Calculated properties

alpha-bismuth triborate (No. 5) | DFT-PBEsol | theoretical band-gap energy: 3.87 eV [experiment: band gap = 4.55 eV (single crystal)]
ZrSSe, 2D sheet | DFT (LDA) (remark: doubtful) | VBM depth below vacuum: 5.87 eV
Mn₃Te₄ (No. 166) | rev-vdW-DF2 | cell volume per atom: 22.4 Å³ per atom
cesium auride (No. 221), -2.25% strain applied along the [111] axis | optB88-vdW | theoretical minimum direct energy gap: 1.563 eV
SrZnH₄ (No. 123) | DFT-PBE | crystallographic density D_x: 3.718 g/cm3 | mean nearest-neighbour distance: 2.175 Å | a-axis lattice constant: 3.652 Å | lattice parameter c: 5.259 Å | average distance from the Zn site to its 8 nearest neighbors: 2.134 Å
Hf₂ZrTiN₄ (No. 8), ε_biax = -3% in the (001) plane | DFT (LDA) | maximum distance from Hf to its first-shell neighbors: 2.262 Å | out-of-plane strain ε_⊥ for the (001) orientation: 2.252 %
MgZnO₂ (No. 115), ε_biax = -0.8% in the (110) plane | DFT-PBE | theoretical band-gap energy: 1.94 eV [experiment: Mg0.5Zn0.5O (alloy): band gap = 4.5 eV (film)]
Re₂SSe₃ (No. 156) | PBE+D3(BJ) | crystallographic density D_x: 9.632 g/cm3 | mean nearest-neighbour distance: 2.482 Å | a-axis lattice constant: 3.180 Å | lattice parameter c: 12.63 Å | average distance from the Re site to its 6 nearest neighbors: 2.502 Å
NaMn2F7 (Cmmm) | DFT-r2SCAN | total magnetic moment per atom: 0.00 Bohr magnetons per atom
yttrium orthoaluminate (No. 148) | mBJ | theoretical band-gap energy: 6.31 eV
Ba₂NdPaO₆ (No. 225) | MACE-MPA-0 (machine-learned potential) | bulk modulus: 114 GPa
FeB₂N₃ (No. 155), ε_biax = -1.6% in the (0001) plane | rev-vdW-DF2 | a-axis lattice constant: 4.408 Å | lattice parameter c: 18.84 Å | crystallographic density D_x: 3.754 g/cm3 | mean nearest-neighbour distance: 1.499 Å | shortest Fe–neighbor distance in the first coordination shell: 1.751 Å | maximum distance from Fe to its first-shell neighbors: 1.751 Å